compound & symmetry & case & functional & remark & result & measured \\
\hline
CdHgSSe & #160 & Bi_Hg, biaxially strained by -3% in the ordered crystal's own (0001) plane, 1 out of 7 & mBJ & - & calculated widest gap near the Fermi level 1.339 eV; calculated gap between filled and empty levels 0.000 eV & - \\
Ta5NbC6 & #12 & - & PET-OMAD-S (machine-learned potential) & - & formation energy -0.7 eV per atom & - \\
Mg2SiGeO6 & #8 & neutral v_O (next to 2 Ge, 1 Mg and 1 Si), 30 atoms per supercell & DFT (PBE) & - & mean outward shift of the defect site's first shell of neighbours -0.052 Å; largest shift of a host atom 1.117 Å & - \\
KAu4Sn2 & #140 & Na_K, substituted fraction x = 1/4 & r2SCAN+rVV10 & doubtful: it includes the strain energy of another functional's geometry & substitution energy 0.4 eV & - \\
Sn2BiSb3Te8 & #6 & two-dimensional (2D) nanosheet, thickness of 2 layers & PBE0@PBE & - & calculated band gap 1.1 eV & - \\
Co2Sb & #129 & - & DFT (PBEsol) & - & density of states within about 0.4 eV of the Fermi level 1.345 states/eV per atom; spin polarisation near the Fermi level -42.85 %; largest spin moment on one atom 0.949 μB & - \\
RuPt2 & #71 & neutral v_Pt, 27 atoms per supercell & WC & - & density of states within about 0.4 eV of the Fermi level 1.412 states/eV per atom & - \\
Sc2InAlN4 & #166 & (11-20) slab, 7.9 Å thick & DFT-LDA & doubtful: it includes the strain energy of another functional's geometry & surface energy 2.7 J/m² & - \\
TiNbSi4 & #38 & - & PET-OMAD-S (machine-learned potential) & - & bulk modulus 144 GPa & - \\
CoAl3 & #221 & (111) slab, 13.0 Å thick & DFT (PBE) & - & density of states within about 0.2 eV of the Fermi level 0.443 states/eV per atom & - \\
Si5C & P3m1 & P substituting for C, 1 in 4 & DFT (PBE) & - & substitution energy -2.0 eV & - \\
MgZnO2 & #160 & La_Mg (site 1 of 2), substituted fraction x = 1/8 & PET-OMAD-S+D3(BJ) (machine-learned potential) & - & substitution energy 1.4 eV & - \\
Ca3SiO & Pm-3m & - & DFT (PBE) & - & bulk modulus 60 GPa & - \\
chromium tantalate & #65 & (100) slab, 9.8 Å thick & DFT (PBE) & - & mean distance to the nearest neighbour 1.924 Å; distance between the film's outermost nuclei 8.913 Å; shortest distance between two atoms 1.832 Å & - \\
Ta2AsP & #44 & (010) slab, 5.1 Å thick & r2SCAN meta-GGA & - & density of states within about 0.2 eV of the Fermi level 0.755 states/eV per atom & - \\
cinnabar cadmium telluride & - & Mn_Cd, 8.33% Mn-doped & PBE0 & - & calculated widest gap near the Fermi level 1.624 eV; calculated gap between filled and empty levels 1.624 eV; net spin moment of the cell 5 μB; largest spin moment on one atom 4.462 μB & undoped CdTe (zincblende, F-43m): band gap = 1.56 eV (300 K) \\
vulcanite (copper monotelluride) & - & - & PBE+D3(BJ) & - & volume 21 Å³ per atom & volume = 21.37 Å³/atom (diffraction) \\
Y3AlO6 & #36 & - & r2SCAN meta-GGA & - & electron effective mass 0.61 electron masses & - \\
Sr3SeTe2 & #187 & neutral v_Se, relative to the pure elements, supercell of 24 atoms & PET-OMat-S+D3(BJ) (machine-learned potential) & - & formation energy 4.8 eV & - \\
B2 IrAl & Pm-3m & neutral Al vacancy, 32-atom cell & DFT (PBEsol) & doubtful & density of states within about 0.4 eV of the Fermi level 0.133 states/eV per atom & - \\
Zr6FeTe2 & #189 & - & LAK & - & volume 22 Å³ per atom & - \\
PtNi2 & - & (110) thin film, ~8 Å thick ({100} of the parent cubic lattice) & DFT-LDA & - & calculated band gap 0.0 eV & - \\
CaAg & P4/mmm & - & r2SCAN meta-GGA & - & calculated band gap 0.0 eV & - \\
HfSiC2 & #160 & - & PET-OMAD-S (machine-learned potential) & without LO-TO splitting & highest zone-center phonon 771 cm⁻¹ & - \\
ZrTiGeSi3 & #5 & (100) slab, 6.5 Å thick & DFT (PBEsol) & - & surface energy 1.8 J/m² & - \\
InGaAlN3 & #8 & (010) slab, 8.1 Å thick & HSE06@PBE & - & electron affinity 4.0 eV & - \\
tungsten disilicide & - & (101) thin film, ~9 Å thick, outermost Si replaced by As & DFT (PBEsol) & - & work function 4.6 eV & - \\
Cd6SSe5 & #146 & neutral v_Se (site 2 of 3), relative to the pure elements, supercell of 24 atoms & SevenNet-l3i5+D3(BJ) (machine-learned potential) & - & formation energy 2.7 eV & - \\
InGaS3 & R3c & (11-20) surface, 6.4 Å film & r2SCAN meta-GGA & - & surface energy 0.4 J/m² & - \\
niobium diboride & - & (11-20) thin film, ~9 Å thick, outermost Nb replaced by W & DFT (PBEsol) & - & density of states within about 0.2 eV of the Fermi level 0.403 states/eV per atom & - \\
AuIn & #123 & (110) slab, 5.3 Å thick & PET-OMAD-S (machine-learned potential) & - & surface energy 0.5 J/m² & - \\
silver aluminum telluride & #6 & - & DFT (PBEsol) & - & lattice constant a 7.415 Å; lattice constant b 7.795 Å; lattice constant c 7.469 Å & - \\